First-principles data

compound & space group & system & method & remark & result & expt. \\
\hline
ZnSiN$_2$ & R$\bar{3}$m, #166 & - & LDA & - & computed minimum vertical band gap 2.725 eV & - \\
FeGa$_2$Si & P6$_3$/mmc, #194 & (0001) plane strained biaxially by -1.2% & PBEsol & - & average volume per atom 13.2 Å^3/atom & - \\
GaMoO4F & P4/nmm & - & r2SCAN & - & computed band gap 3.42 eV & - \\
AlSiS$_3$ & C2/m, #12 & - & rVV10 & - & average volume per atom 21.0 Å^3/atom & - \\
Mg$_3$Zn$_5$S$_5$Se$_3$ & P3m1, #156 & - & PBEsol & without LO-TO splitting & highest optical phonon frequency at Γ 406 cm-1 & - \\
Sn$_2$HfSiO$_6$ & R3, #146 & (0001) plane strained biaxially by -3% & rVV10 & - & computed band gap 1.86 eV & - \\
chalcopyrite CuAlSe2 & I-42d & - & DD-PBE0 & - & computed minimum vertical band gap 2.099 eV & band gap 2.71 eV (chalcopyrite) \\
Sc$_2$TlO$_4$F & C2/m, #12 & - & r2SCAN & - & computed band gap 2.12 eV & - \\
2H-WSe$_2$ & - & shear strain of +2.4% between the [11$\bar{2}$0] and [1$\bar{1}$00] directions & GFN1-xTB (tight binding) & without LO-TO splitting & highest optical phonon frequency at Γ 311 cm-1 & unstrained WSe2 (P63/mmc): highest zone-centre phonon 310 cm⁻¹ (resonant Raman scattering) \\
Pb2AlTaO6 & R-3 & - & HSE06 & - & computed minimum vertical band gap 3.752 eV; hole conductivity effective mass (directional harmonic mean) 0.435 m_0; G$_{VRH}$ 99.76 GPa; Young's modulus E in the Hill approximation 254.9 GPa; C$_{11}$ 335.6 GPa; C$_{12}$ 125.9 GPa & - \\
CrPt$_5$ & P$\bar{6}$2m, #189 & - & LDA & not the ground state & electronic density of states near the Fermi level (within about 0.2 eV) 1.445 states/eV per atom; degree of spin polarisation around E$_F$ 48.27 %; maximum local spin moment 2.039 μB & - \\
Ga$_2$Ge$_2$O$_7$ & Fd$\bar{3}$m, #227 & - & PBEsol & doubtful & hole conductivity effective mass (directional harmonic mean) 1.545 m_0 & - \\
Nb$_3$P$_2$ & P4/mbm, #127 & - & PBEsol & - & electronic density of states near the Fermi level (within about 0.2 eV) 0.655 states/eV per atom & - \\
Ti$_2$ZnGe$_3$ & Amm2, #38 & (100) plane strained biaxially by -2% & LDA & - & electronic density of states near the Fermi level (within about 0.2 eV) 0.509 states/eV per atom & - \\
Mn$_2$FePb & F$\bar{4}$3m, #216 & - & r2SCAN & not the ground state & computed band gap 0.00 eV & - \\
Ni$_2$GaSi & P4/mmm, #123 & - & PBEsol & - & intrinsic resistivity at 300 K 10.3 micro-ohm cm & - \\
BaCaAg$_2$Te$_2$F$_2$ & P4mm, #99 & - & PBEsol & without LO-TO splitting & highest optical phonon frequency at Γ 252 cm-1 & - \\
Li5Cd4 & P-3m1 & on the lattice of Li5In4 & r2SCAN & - & mean nearest-neighbor separation 2.891 Å; mean bond length between the Cd site and its 14 nearest neighbours 3.116 Å & - \\
HfZrSnS$_6$ & R3, #146 & - & HSE06+D3(BJ) & - & formation enthalpy -1.39 eV atom⁻¹ & - \\
CsAgI$_2$ & P4/nmm, #129 & - & HSE06 & - & computed minimum vertical band gap 3.135 eV & - \\
MgZn$_3$S$_2$Se$_2$ & Amm2, #38 & - & PBEsol & - & lowest q = 0 optical phonon frequency ν$_{opt}$ (minus sign if imaginary) 55.67 cm-1; one-third of the trace of the high-frequency dielectric tensor 6.135; n$_∞$ (orientational average) 2.477 & - \\
Cs$_4$BeSb$_2$ & R$\bar{3}$m, #166 & - & PBEsol & - & Debye temperature from elastic constants 103.1 K & - \\
Zn$_2$Sn$_2$AsBi$_3$ & C2, #5 & - & r2SCAN & - & computed band gap 0.00 eV & - \\
In2AlNAs2 & I-4m2 & - & PBEsol & without LO-TO splitting & highest optical phonon frequency at Γ 418 cm-1 & - \\